Mn3B (manganese boride) in I-42m by MACE-MPA-0 (machine-learned potential) (remark: without LO-TO splitting) -> highest-frequency Γ mode without LO–TO splitting 536 1/cm
C5H5NO3S in P21/c, at 4 GPa by HSE06+D3(BJ) (remark: without LO-TO splitting) -> highest-frequency Γ mode without LO–TO splitting 3328 1/cm
Nb3Sb2 (niobium antimonide) in R-3m by PBEsol (remark: without LO-TO splitting) -> highest-frequency Γ mode without LO–TO splitting 240 1/cm
intermetallic VMoNi12In2 in I4/mmm by PET-OMat-S (machine-learned potential) (remark: without LO-TO splitting) -> highest-frequency Γ mode without LO–TO splitting 277 1/cm
halite (table salt) by PBEsol (remark: without LO-TO splitting) -> highest-frequency Γ mode without LO–TO splitting 167 1/cm [experimental value: NaCl (Fm-3m): highest zone-centre phonon = 164 cm⁻¹ (film, far-infrared transmission)]
disodium chromate in R-3, -0.5% equibiaxial strain in (0001) by PBEsol (remark: without LO-TO splitting) -> highest-frequency Γ mode without LO–TO splitting 958 1/cm
Nb3VO8F4 in Pmm2 by PET-MAD-S 1.6 (machine-learned potential) (remark: without LO-TO splitting) -> highest-frequency Γ mode without LO–TO splitting 1021 1/cm
Ca2LaPO6 in P21/c by MACE-MPA-0 (machine-learned potential) (remark: without LO-TO splitting) -> highest-frequency Γ mode without LO–TO splitting 700 1/cm